Calculations on Cu2SiTe3 in C222 with r2SCAN meta-GGA yield a net spin moment of 0.00 μ_B/atom.

Calculations on LiSrCrN3 in Cc with a learned potential, on a structure that the potential relaxed and DFT didn't yield a volume after relaxation with a machine-learning interatomic potential instead of DFT of 12.88 A^3/atom, an energy of formation ΔE_f from a machine-learned interatomic potential at the geometry optimized with that potential rather than DFT of -0.653 eV/atom and a machine-learned force field energy above the hull of competing phases (MLFF-optimised geometry, not optimised by DFT) of 102 meV/atom.

Measurements on Zr5AlSn3 (P63/mcm) find a volume of 21.16 Å³/atom (diffraction). Calculations on Zr5AlSn3 in P63/mcm with r2SCAN meta-GGA yield an average volume per atom of 21.5 A^3/atom.

Experiment gives TeO2 (alpha-TeO2 (paratellurite), P41212) a smallest direct gap of 3.79 eV (powder, diffuse reflectance spectroscopy). Experiment gives TeO2 (α, P41212) a density of 6.02 g/cm³. Calculations on TeO2 in P3_121 with r2SCANh yield a calculated E_g^dir of 3.73 eV and a mass per unit volume of 5.65 g/cc.

With PBEsol+DMFT at 600 K with a fixed double counting, we obtain for Co4H in P-3m1 (double counting: fixed, kelvin: 600) a magnetic-ion contribution to the states at the poorer edge of the DMFT gap (0 if there is no gap or a wide band sets it) of 0.0 %.

With r2SCAN+U+rVV10, we obtain for NaFeO2 in I-42d an energy above the lowest-energy combination of other phases of 38 meV/atom.

With DFT (PBE), we obtain for V3OS in Cmcm a calculated bandgap of 0.00 eV.

With r2SCAN meta-GGA, we obtain for VReRuGe in F-43m a bulk elastic modulus of 279 GPa.

Calculations on BaBeSiO4 in P31c with r2SCAN meta-GGA yield a ΔH_f of -3.19 eV/atom.

With r2SCAN meta-GGA, we obtain for NiZn2 in Pnma a ΔH_f of -0.20 eV/atom.

With r2SCAN+rVV10, we obtain for CsSrAs in P4/nmm a mass per unit volume of 4.04 g/cc, an energy above the lowest-energy combination of other phases of -60 meV/atom and a cohesive energy per atom of 2.95 eV/atom.

Calculations on LiBPO4F in P2_1 (compare: mixture) with RPBE yield a bandgap computed using the RPBE functional of 6.39 eV.